First-principles data

Calculations on KLiCu2Te2 [P-3m1] with hybrid DFT (HSE06) yield a calculated energy gap of 1.9 eV.
Calculations on Be(NH2)Br [C2221] with an optimally tuned hybrid with spin-orbit coupling yield a calculated energy gap of 8.2 eV.
Calculations on CeTa2B2N2 [R-3m] with DFT-PBE yield a calculated energy gap of 0.0 eV.
Calculations on BaCu3S3 [Pm-3n] with DFT (r2SCAN) yield a calculated energy gap of 0.0 eV.
Calculations on Mn3RhIr4 [Cmmm] with DFT (r2SCAN) yield a calculated energy gap of 0.0 eV.
With hybrid DFT (HSE06), we obtain for InRh(BO3)2 [R-3] a calculated energy gap of 4.1 eV.
Calculations on CaY2ZrO6 [R3] with hybrid DFT (HSE06) yield a calculated energy gap of 6.3 eV.
With r²SCAN+rVV10, we obtain for NaClO4·H2O [C2/c] a calculated energy gap of 6.4 eV.
Calculations on Na3As-type Na3P with DFT-PBE yield a calculated energy gap of 0.4 eV.
Calculations on Na3Mg2PCl4 [R-3m] with hybrid DFT (HSE06) yield a calculated energy gap of 3.3 eV.
Calculations on Cs2PtHg [P-3m1] with hybrid DFT (HSE06) yield a calculated energy gap of 0.0 eV.
Calculations on K2NiO2 [Immm] with hybrid DFT (HSE06) yield a calculated energy gap of 3.8 eV.
Calculations on SrMgGeF6 [Pmn2_1] with r²SCAN+rVV10 yield a calculated energy gap of 4.9 eV.
Calculations on Na2Ir3CdGe4 [C222] with DFT (r2SCAN) yield a calculated energy gap of 0.0 eV.
Calculations on ZrBr [Pnma] with DFT-PBE yield a calculated energy gap of 0.0 eV.
With hybrid DFT (HSE06), we obtain for SrAu2O4 [I4_1/a] a calculated energy gap of 3.3 eV.
With hybrid DFT (HSE06), we obtain for TiO2 [P2_1/c] a calculated energy gap of 3.9 eV. In experiments on TiO2 (TiO2(B)), the band gap is 3.0 eV (n-type).
With HSEsol, we obtain for La2SnTe3 [P-4m2] a calculated energy gap of 0.2 eV.
Calculations on BaMgGe [P4/nmm] with DFT-PBE yield a calculated energy gap of 0.0 eV.
With hybrid DFT (HSE06), we obtain for Pb2SiO3(TeO3) [Pmc2_1] a calculated energy gap of 4.1 eV.
With DFT-PBE, we obtain for SnS [P-6m2] a calculated energy gap of 0.0 eV. In experiments on SnS (herzenbergite, Pnma), the band gap is 1.1 eV (indirect).
Calculations on BaSbO3 [C2/m] with DD-r²SCANH with spin-orbit coupling yield a calculated energy gap of 2.9 eV. In the lab, BaSbO3 (breathing-distorted cubic perovskite, Fm-3m) shows a smallest direct gap of 2.54 eV (powder, 300 K, diffuse reflectance spectroscopy).
Calculations on KNaPtAs2 [P-1] with hybrid DFT (HSE06) yield a calculated energy gap of 0.7 eV.
With r²SCAN+rVV10, we obtain for B3 BeS a calculated energy gap of 3.5 eV. Experimentally, it has a band gap of 5.5 eV.
With hybrid DFT (HSE06), we obtain for Li2MgSiSe4 [I-4] a calculated energy gap of 3.9 eV.
With hybrid DFT (HSE06), we obtain for rock salt CdS a calculated energy gap of 1.2 eV. When CdS (P63mc) is measured, the band gap is 2.42 eV.
Calculations on TlAsTe2 [Fd-3m] with r²SCAN+rVV10 yield a calculated energy gap of 0.2 eV. As measured, TlAsTe2 (amorphous) has an optical gap of 0.62 eV (300 K).
Calculations on LaGdO3 [P21/c] with DFT (r2SCAN) yield a calculated energy gap of 4.2 eV.
With hybrid DFT (HSE06), we obtain for Ca2Mo3O8 [R3m] a calculated energy gap of 2.1 eV.
Calculations on BaFe2O4 [C2] with DFT-PBE yield a calculated energy gap of 1.5 eV.
With DFT (r2SCAN), we obtain for RbCuCrS4 [I-4] a calculated energy gap of 0.7 eV.
With r²SCANh, we obtain for Ba2HgWO6 [Fm-3m] a calculated energy gap of 3.6 eV.